Q: What does r2SCAN+rVV10 give for monoclinic AgIn2Po3At (space group Cm, monoclinic)?
A: The volume is 38.7 Å³/atom.

Task: estimate the r2SCAN meta-GGA result for monoclinic MnV2Te4 (space group C2/m, monoclinic).
Answer: volume 25.2 Å³/atom

Task: estimate the r2SCAN meta-GGA result for hexagonal LaPd3PtB (space group P6/mmm, hexagonal).
Answer: volume 16.5 Å³/atom

Q: What does r2SCAN+rVV10 give for CsAg2YBr6 (space group R3)?
A: The volume is 31.8 Å³/atom.

Q: What does r2SCAN+rVV10 give for triclinic C20H15N2OP (space group P-1, triclinic)?
A: The volume is 10.2 Å³/atom.

Task: estimate the r2SCAN meta-GGA result for Mg5AgAu3 (space group P63/mcm).
Answer: volume 18.2 Å³/atom

Task: estimate the r2SCAN+rVV10 result for K2Cu2CrTe4 (space group C2/m).
Answer: volume 26.6 Å³/atom

Task: estimate the r2SCAN meta-GGA result for orthorhombic YTaPt2Sn2 (space group Pmn21, orthorhombic).
Answer: volume 21.9 Å³/atom

Q: What does r2SCAN meta-GGA give for orthorhombic CsGd2Cu3S5 (space group Cmcm, orthorhombic)?
A: The volume is 21.7 Å³/atom.

Q: What does r2SCAN+rVV10 give for monoclinic CsNa2Tl3Cl6 (space group C2/m, monoclinic)?
A: The volume is 29.9 Å³/atom.

Task: estimate the r2SCAN meta-GGA result for rhombohedral Na6AlF12 (space group R-3, rhombohedral).
Answer: volume 12.7 Å³/atom

Q: What does r2SCAN meta-GGA give for monoclinic ScPd4Ga (space group C2/m, monoclinic)?
A: The volume is 15.5 Å³/atom.

Q: What does r2SCAN+rVV10 give for triclinic C8H8N2O4S2 (space group P-1, triclinic)?
A: The volume is 10.6 Å³/atom.
In the lab, it shows a volume of 11.59 Å³/atom (143 K, diffraction).

Task: estimate the r2SCAN meta-GGA result for orthorhombic Hf5CrRu4 (space group Pmma, orthorhombic).
Answer: volume 16.9 Å³/atom

Task: estimate the r2SCAN+rVV10 result for MgScInSe3 (space group Cmcm).
Answer: volume 25.0 Å³/atom

Task: estimate the r2SCAN meta-GGA result for orthorhombic Sr2NiH4 (space group Pmmn, orthorhombic).
Answer: volume 15.1 Å³/atom

Task: estimate the r2SCAN meta-GGA result for rhombohedral Ti4Ni3Ga (space group R-3m, rhombohedral).
Answer: volume 14.0 Å³/atom

Q: What does r2SCAN+rVV10 give for monoclinic SnTc2F8 (space group C2/m, monoclinic)?
A: The volume is 14.3 Å³/atom.

Task: estimate the r2SCAN+rVV10 result for orthorhombic Cs2RbMgCl5 (space group Immm, orthorhombic).
Answer: volume 32.2 Å³/atom

Q: What does r2SCAN+rVV10 give for Ba4Ge3S9Cl2 (space group P63)?
A: The volume is 27.8 Å³/atom.
Experiment gives it a volume of 27.96 Å³/atom (293 K, diffraction).

Task: estimate the r2SCAN meta-GGA result for monoclinic Zr2Ir2Ga (space group C2/c, monoclinic).
Answer: volume 17.7 Å³/atom

Task: estimate the r2SCAN meta-GGA result for tetragonal NbNi3Ga2 (space group P4/mmm, tetragonal).
Answer: volume 12.6 Å³/atom

Task: estimate the r2SCAN+rVV10 result for Cs2SrU2S7 (space group I4/mmm).
Answer: volume 30.7 Å³/atom

Task: estimate the r2SCAN+rVV10 result for Cs2Sc2PaSe6 (space group C2/m).
Answer: volume 32.3 Å³/atom